crystal	space group	case	functional	remark	result	experiment
ScNbN2O	Cmmm, no. 65	-	PBE	-	mean atomic volume 16.5 Å3/atom	-
KEuHfWO6	F-43m, no. 216	under 4.5 GPa	PBEsol	-	net magnetic moment μ 0.69 μB/atom	-
rhombohedral KNbO3	R3m	+1% biaxial strain in the (0001) plane	SCAN	-	strain energy 2.060 meV atom⁻¹; direction-averaged in-plane stress σip (positive for tension) 2.770 GPa	-
O3-NaCrO2	-	-3% strain along the [1-100] axis, no transverse cell relaxation	PBEsol	not the ground state	net magnetic moment μ 0.75 μB/atom	-
BeZnSe2	P3m1, no. 156	-	PBEsol	-	mass per unit volume 4.911 g/cm3; average distance from each atom to its closest neighbor 2.284 Å; cell parameter a 3.797 Å; lattice constant c 6.290 Å; average distance from the Se site to its 4 nearest neighbors 2.340 Å	-
ScInN2	R-3m	-	PET-OMAD-S+D3(BJ) (machine-learned potential)	without LO-TO splitting	ω_max(Γ) 632 cm^-1	-
fresnoite (Ba2TiSi2O8)	-	-	PBE	-	calculated lowest direct band-gap energy E_dir 3.920 eV	-
NbPI	P-6m2, no. 187	+1.5% biaxial strain parallel to (0001)	PBE+D3(BJ)	-	mean atomic volume 21.9 Å3/atom	-
AlVO4	I41/a, no. 88	-	PBEsol	doubtful	lattice constant c 11.51 Å	-
Co6Mn	P-3m1, no. 164	-	PET-OMat-S (machine-learned potential)	-	heat of formation 0.02 eV per atom	-
BiO2	P42/mnm	+1.2% uniaxial strain along [001]	LDA	-	density of electronic states g(E) within roughly 0.2 eV on either side of the Fermi level 0.377 states/eV per atom	-
AgCuAu	I4mm, no. 107	-	PET-OMAD-S (machine-learned potential)	-	heat of formation 0.00 eV per atom	-
CuFeZr2F11	C2/m, no. 12	-	PBE+U	-	heat of formation -3.41 eV per atom	-
ordered Ga0.4Al0.6P0.6As0.4	R3m, no. 160	+0.75% biaxial strain parallel to (0001)	PBE	-	directionally averaged hole effective mass (harmonic mean) 0.226 m_e; strain energy 1.199 meV atom⁻¹; direction-averaged in-plane stress σip (positive for tension) 1.234 GPa	-
BiSbSeTe2	R3m, no. 160	-	LDA	without LO-TO splitting	ω_max(Γ) 172 cm^-1	-
ordered Ba0.5Sr0.5TiO3	Amm2, no. 38	-	PBE	-	heat of formation -2.93 eV per atom	-
ordered PbS0.5Se0.5	P4/nmm, no. 129	-	LDA	-	mean atomic volume 26.1 Å3/atom	-
Al3As2Sb	Cm, no. 8	-	SevenNet-l3i5 (machine-learned potential)	-	heat of formation -0.36 eV per atom	-
SiTi	I-4m2, no. 119	-	LDA	-	mean atomic volume 15.0 Å3/atom	-
AlGe2TaO6	Fm-3m	at 4 GPa	LDA	-	cell parameter a 7.555 Å; mass per unit volume 6.919 g/cm3; average distance from each atom to its closest neighbor 2.013 Å; d_min(Ge–first shell) 2.672 Å; distance from Ge to its farthest first-shell neighbor 2.672 Å; volumetric strain -1.817 %	-
Al2NP	R3m, no. 160	+1.12% [0001]/[1-100] shear strain	r²SCAN+rVV10	-	calculated E_gap 0.00 eV	-
ordered Sc0.5Ga0.5N	P3m1, no. 156	+1.5% biaxial strain parallel to (11-20)	SCAN	-	effective mass of electrons 0.22 m_e	-
YCo5	P6/mmm	-0.5% biaxial strain in the (0001) plane	PBEsol	-	mean atomic volume 13.0 Å3/atom	unstrained YCo5 (P6/mmm): volume = 14.02 Å³/atom (diffraction)
CoCuAl4	P4/mmm, no. 123	lattice parameters set to IrCuAl4 values	r²SCAN	-	average distance from each atom to its closest neighbor 2.522 Å; average distance from the Co site to its 10 nearest neighbors 2.551 Å	-